Within GGA-PBEsol, Zr2GeAsTe2 in P-4m2 is found to have a bulk modulus of 99 GPa.

Within the study of doping limits (r2SCAN, against HSE06's band edges), half-Heusler ScRhTe is found to have a n-type doping limit below the conduction-band bottom of 0.13 eV and a p-type doping limit above the valence-band top of -0.85 eV.

A (0001) slab of Co3Ni in P63/mmc was studied in RPBE, where its adsorption energy of O by RPBE equals 0.051 eV.

MgGa2SiN4 in I-42m was studied in GGA-PBEsol, where its shear modulus equals 102 GPa and its Young's modulus equals 260 GPa.

Sc3MgPt2 in Fd-3m was studied in r²SCAN, where its formation energy equals -0.95 eV/atom.

Within r²SCAN, a (311) slab of Ga8BiAs7 in F-43m is found to have a surface energy of 0.74 J/m2.

Within r²SCAN, a neutral O monovacancy (v_O) in V6O13 in Fmmm (O-rich conditions) is found to have a formation energy of 3.16 eV.

Within r²SCAN, a (10-12) slab of LiBaP in P63/mmc (remark: on (10−12), C next to Ba and Li, H to P) is found to have an energy of CH4's fragments side by side in r2SCAN of -0.22 eV.

Pd3Sn4 in C2/m was studied in r²SCAN, where its shear modulus equals 36 GPa and its Young's modulus equals 97 GPa.

Ba3VO6 in Cmc21 was studied in r2SCAN+U, where its theoretical least direct gap equals 0.59 eV.

Within r2SCAN+U, scaled to measurement, ZnBe2Se3 in Cc is found to have an energy of Mn²⁺'s emission from r2SCAN+U of 2.12 eV.

Ag3PTe4 in Pmn21 was studied in r2SCANh, where its formation energy equals -0.04 eV/atom.

Sb2Se3 in P-3m1 was studied in r2SCAN+rVV10, where its bulk modulus equals 35 GPa. When Sb2Se3 (Pnma) is measured, the bulk modulus is 30 GPa (powder, pressure-volume equation of state).

Within HSE, CdAs2 in I4122 is found to have a theoretical least direct gap of 1.49 eV.

Within r2SCAN+U, lorenzenite (Na2Ti2Si2O9) is found to have a net magnetic moment of 0.00 μB/atom.

Within r²SCAN, HfGeO4 in I41/amd is found to have a net magnetic moment of 0.00 μB/atom.